Bi<sub>3</sub>Fe<sub>3</sub>S<sub>8</sub> in #166
functional: revPBE
calculated band gap E<sub>g</sub>: 0.00 eV

BiCl<sub>3</sub>, sheet, ε<sub>yy</sub> = +1.6%, other strain components zero, y in-plane and ⊥ shortest lattice vector
functional: DFT-PBE
strain energy per atom: -0.130 meV atom⁻¹
uniaxial stress (tension positive): 0.189 N/m

Cd<sub>2</sub>Bi<sub>2</sub>O<sub>7</sub> in #12
functional: PET-MAD-S 1.6 (machine-learned potential)
bulk modulus B: 66 GPa

MgZn6O7 in C2/m, +2.4% uniaxial strain along [010], other dimensions held
functional: DFT-PBEsol
calculated band gap E<sub>g</sub>: 1.08 eV

Ca3Pb in Pm-3m, +2% biaxial strain in the (110) plane
functional: DFT (LDA)
strain energy per atom: 5.712 meV atom⁻¹
mean in-plane stress (negative in compression): 1.496 GPa

hexagonal BN
functional: rVV10
calculated band gap E<sub>g</sub>: 3.57 eV
expt.: band gap 5.8 eV (hexagonal (h-BN), reflection)

NiMn<sub>2</sub>Zn in #123
functional: MACE-MPA-0 (machine-learned potential)
E<sub>f</sub>: -0.02 eV atom⁻¹

TiPtSi4 in Amm2
functional: RPBE
calculated band gap E<sub>g</sub>: 0.00 eV

2H-CuAlO<sub>2</sub> in #194
functional: rigid-ion Morse (force field)
mean atomic volume: 9.8 A^3/atom
expt.: volume 9.99 Å³/atom (diffraction)

InGaN<sub>2</sub> in #8, +1.5% axial strain in the [001] direction
functional: GFN1-xTB (tight binding)
strain energy per atom: 1.452 meV atom⁻¹
axial stress under uniaxial loading (tensile positive): 2.078 GPa

V<sub>2</sub>NbN<sub>3</sub> in #174, ε<sub>biax</sub> = +2.25% in the (0001) plane
functional: DFT-r2SCAN
lattice parameter along the a axis: 5.121 angstrom
cell length c: 2.762 angstrom
ρ: 6.269 g/cm³
average distance from each atom to its closest neighbor: 1.987 angstrom
d<sub>min</sub>(Nb–first shell): 2.158 angstrom
maximum first-shell bond length around niobium: 2.158 angstrom

hexagonal Na<sub>3</sub>P
functional: PET-OMat-S (machine-learned potential)
G<sub>Hill</sub>: 14.33 GPa
VRH-averaged elastic modulus E: 35.85 GPa
elastic stiffness constant C<sub>11</sub>: 47.26 GPa
elastic stiffness constant C<sub>12</sub>: 18.94 GPa
elastic stiffness constant C<sub>13</sub>: 6.62 GPa
elastic stiffness constant C<sub>33</sub>: 56.64 GPa